Q: What does PET-OMAD-S (machine-learned potential) give for Sr2Ca2As2O in Cmm2 (+2% biaxial strain in the (100) plane)?
A: The volume is 25.2 Å^3/atom.

Q: What does DFT-PBEsol give for CsCl-type CoFe?
A: The N(E) within ~0.2 eV of EF is 0.708 states/eV per atom, the Fermi velocity averaged over the Fermi surface is 3.465 10⁵ m/s, the spin polarisation near the Fermi level is -58.06 % and the maximum local spin moment is 2.796 μB.
Experiment gives CoFe (Pm-3m) an ordered moment of 2.9 μB (for Fe).

Task: estimate the PBE+D3(BJ) result for Janus SnSSe in P3m1, #156.
Answer: volume 24.0 Å^3/atom

Task: estimate the DFT-PBEsol result for In3Ga2N5 in Cm (+1.5% uniaxial strain along [010], other dimensions held).
Answer: average nearest-neighbor distance ⟨dNN⟩ 2.015 angstrom, shortest bond length from In to its first coordination sphere 2.144 angstrom and d_max from In to its first coordination shell 2.183 angstrom

Q: What does PBE+U give for TlV3O2F6 in P21/c, #14?
A: The ΔEf is -2.75 eV/atom.

Task: estimate the DFT-PBEsol result for Li2TaNbO6 in R3.
Answer: unit-cell edge length a 5.201 angstrom, unit-cell parameter c 14.19 angstrom, ρ 5.752 g/cm3, average nearest-neighbor distance ⟨dNN⟩ 1.948 angstrom, shortest bond length from Ta to its first coordination sphere 1.908 angstrom and d_max from Ta to its first coordination shell 2.094 angstrom

Task: estimate the DFT-PBE result for MgTb4Ni in F-43m, #216.
Answer: ΔEf -0.20 eV/atom

Task: estimate the RPBE result for CoRu3Si8 in Pmmm, #47 (same cell size and shape as CoNi3Si8).
Answer: N(E) within ~0.4 eV of EF 0.428 states/eV per atom

Q: What does HSEsol give for Sc2InN3 in P-3m1 (+2% biaxial strain in the (10-10) plane)?
A: The computed energy gap is 1.68 eV.

Task: estimate the PET-OMat-S (machine-learned potential) result for ordered ZrSe0.75S0.25 in Pm-3m, #221 (remark: without LO-TO splitting).
Answer: highest-frequency Γ mode without LO–TO splitting 213 cm-1

Q: What does DFT-PBEsol give for α-lithium aluminium oxide in R-3m, #166?
A: The computed energy gap is 6.37 eV.

Task: estimate the PW91 result for Sc2GeSiO7 in Cm, #8.
Answer: computed smallest direct gap 4.631 eV

Q: What does DFT (LDA) give for Ga7BAs8 in Pm, #6 (remark: doubtful: it includes the strain energy of another functional's geometry)?
A: The ΔEf is -0.25 eV/atom.

Q: What does DFT (LDA) give for CaCdF4 in R-3m (+2.25% biaxial strain in the (10-10) plane)?
A: The volume is 12.7 Å^3/atom.

Task: estimate the EAM (force field) result for Fe2CoNi in Cmmm, #65.
Answer: volume 11.4 Å^3/atom

Task: estimate the rigid-ion Morse (force field) result for strontium titanium trioxide (SrTiO3) in R3m, #160 (biaxially strained by +0.75% in the (11-20) plane) (remark: doubtful).
Answer: volume 12.2 Å^3/atom
Experiment gives unstrained SrTiO3 (Pm-3m) a volume of 11.91 Å³/atom (diffraction).

Task: estimate the DFT-r2SCAN result for WHfSi2O8 in Imm2, #44 (biaxially strained by -1% in the (001) plane).
Answer: E_strained − E_unstrained 3.231 meV per atom and avg. in-plane stress (+ = tension) -4.945 GPa

Task: estimate the PBE+D3(BJ) result for SnPtS2Se2 in Pm, #6 (under 4 GPa).
Answer: wavenumber of the lowest-lying optical phonon at the Brillouin zone centre (negative if imaginary) 96.37 cm-1

Task: estimate the DFT (LDA) result for B2 MgAu in Pm-3m.
Answer: volume 16.6 Å^3/atom
In experiments on MgAu (Pm-3m), the volume is 17.48 Å³/atom (diffraction).

Q: What does DFT-PBEsol give for LiH in Fm-3m (-1% biaxial strain in the (001) plane) (remark: without LO-TO splitting)?
A: The highest-frequency Γ mode without LO–TO splitting is 660 cm-1.
In the lab, unstrained LiH (Fm-3m) shows a highest zone-centre phonon of 590.4 cm⁻¹ (zone-centre TO phonon).

Task: estimate the DFT (LDA) result for Sn3Si3C2Ge4 in Pmm2, #25.
Answer: N(E) within ~0.4 eV of EF 0.140 states/eV per atom

Task: estimate the DFT-r2SCAN result for rocksalt lithium bromide in Fm-3m, #225.
Answer: melting temperature Tm 732.4 K
Experiment gives LiBr (Fm-3m) a melting point of 823 K (evaluated literature value).

Q: What does DFT-PBEsol give for ilmenite-type calcium metastannate?
A: The average electron effective mass is 0.37 m₀.

Q: What does GW (G0W0 from PBE) give for TlGaS2 in I4/mcm?
A: The computed smallest direct gap is 1.424 eV.
Measurements on TlGaS2 (monoclinic, C2/c) find a smallest direct gap of 2.62 eV (single crystal, low temperature, exciton peak plus estimated exciton binding energy, exciton absorption).

Task: estimate the optB88-vdW result for aluminium nitride (AlN) in F-43m, #216 (under 3 GPa).
Answer: average electron effective mass 0.38 m₀

Task: estimate the DFT-PBEsol result for HfSi2N4 in Cc, #9.
Answer: shortest bond length from N to its first coordination sphere 1.670 angstrom and d_max from N to its first coordination shell 1.904 angstrom

Q: What does MACE-MPA-0 (machine-learned potential) give for ordered Ge0.875Si0.125 in Cm, #8?
A: The volume is 23.1 Å^3/atom.

Q: What does DFT-PBEsol give for ordered Hf0.25Zr0.75O2 in I-42m, #121 (under 12 GPa)?
A: The average electron effective mass is 0.74 m₀.

Task: estimate the DFT-PBE result for cubic double perovskite Sr2CdWO6 in Fm-3m, #225 (under 2 GPa) (remark: doubtful).
Answer: directional harmonic mean hole mass ⟨1/mh*⟩⁻¹ 0.641 m₀

Task: estimate the PET-OMat-S+D3(BJ) (machine-learned potential) result for AlB5As6 in Amm2, #38.
Answer: volume 19.7 Å^3/atom

Task: estimate the DFT-r2SCAN result for zinc metasilicate (ZnSiO3) in Imm2, #44 (starting from the monoclinic Cm structure).
Answer: ΔEf -2.29 eV/atom
As measured, ZnSiO3 (phase not stated) has a formation enthalpy of -1232 kJ/mol, or -2.554 eV/atom (298 K).

Q: What does DFT-PBEsol give for Ta6NbC7 in Immm (remark: without LO-TO splitting)?
A: The highest-frequency Γ mode without LO–TO splitting is 665 cm-1.